Simulation summary

When rhombohedral IrO3 (R-3c) (-2% biaxial strain in the (11-20) plane) is calculated with GGA-PBEsol, the volume is 10.3 Å³ per atom.

When orthorhombic GaNbHf2 (Cmcm) is calculated with r2SCAN+SOC, the volume is 18.9 Å³ per atom.

When tetragonal Ta2CuLaO7Cl (P4/mmm) is calculated with GGA-PBEsol, the volume is 14.5 Å³ per atom.

When rhombohedral Cu2NiEu (R3m) is calculated with PET-OMat-S (machine-learned potential), the volume is 18.3 Å³ per atom.

We ran PET-OMat-S (machine-learned potential) on cubic SnInCo (F-43m) and found that its volume is 19.9 Å³ per atom.

We ran r²SCAN on wurtz-stannite ZnCu2GeSe4 (-0.8% biaxial strain in the (100) plane) and found that its volume is 21.6 Å³ per atom. Measurements on unstrained ZnCu2GeSe4 (I-42m) find a volume of 21.73 Å³/atom (diffraction).

We ran r²SCAN on hexagonal CuGdGe (P6_3/mmc) and found that its volume is 19.5 Å³ per atom.

We ran r²SCAN on trigonal Al3InAs2P2 (P3m1) (-1.5% uniaxial strain along [11-20]) and found that its volume is 22.7 Å³ per atom.

We ran r²SCAN on rhombohedral PbBi2FeO6 (R3) (R3 order with 29% unlike pairs) and found that its volume is 14.5 Å³ per atom.

When rhombohedral Hg2Cd3SSe4 (R3m) (+1% uniaxial strain along [0001]) is calculated with r²SCAN, the volume is 28.6 Å³ per atom.

We ran r²SCAN on SrZrO3 (R3c) (remark: doubtful) and found that its volume is 13.9 Å³ per atom. When SrZrO3 (Pnma) is measured, the volume is 13.79 Å³/atom (diffraction).

When trigonal Bi3Ga3Au4 (P3m1) (+1% biaxial strain in the (0001) plane) is calculated with HSE06, the volume is 23.7 Å³ per atom.

We ran PET-OMat-S (machine-learned potential) on orthorhombic NbTi3Si2 (Cmmm) and found that its volume is 15.9 Å³ per atom.

When C16H11ClO (P1) (+0.5% biaxial strain in the (001) plane) is calculated with r2SCAN+D3(BJ)-ATM, the volume is 10.1 Å³ per atom. Experimentally, unstrained C16H11ClO (P1) has a volume of 10.22 Å³/atom (100 K, diffraction).

We ran r2SCAN+D3(BJ) on CH6N4O4 (P21/c) (at 2 GPa) and found that its volume is 8.0 Å³ per atom. In experiments on CH6N4O4 (P21/c) at ambient pressure, the volume is 9.09 Å³/atom (296 K, diffraction).

When orthorhombic NbGeO4 (Cmmm) is calculated with r²SCAN, the volume is 10.6 Å³ per atom.

We ran GGA-PBEsol on tetragonal ZnRh2Np2 (P4/mbm) and found that its volume is 18.7 Å³ per atom.

When orthorhombic PtMo (Pmma) (-1.5% biaxial strain in the (001) plane) is calculated with mBEEF, the volume is 14.4 Å³ per atom.

When tetragonal NbCsO3 (P4mm) is calculated with SevenNet-l3i5 (machine-learned potential), the volume is 18.9 Å³ per atom. In the lab, NbCsO3 (P21/c) shows a volume of 18.67 Å³/atom (diffraction).

We ran PET-OMat-S+D3(BJ) (machine-learned potential) on triclinic C10H10Cl2CdN6O2 (P-1) (+1.2% biaxial strain in the (001) plane) and found that its volume is 10.9 Å³ per atom.

When hexagonal CuLaGe (P-6m2) (+0.75% biaxial strain in the (0001) plane) is calculated with GGA-PBEsol, the volume is 21.5 Å³ per atom.

When cubic TiSnPb2O6 (Fm-3m) is calculated with SevenNet-l3i5 (machine-learned potential), the volume is 13.3 Å³ per atom.

We ran GGA-PBEsol on rhombohedral AlGaInScS6 (R3) and found that its volume is 19.4 Å³ per atom.

When rhombohedral MgGeN2 (R-3m) is calculated with LDA, the volume is 9.2 Å³ per atom.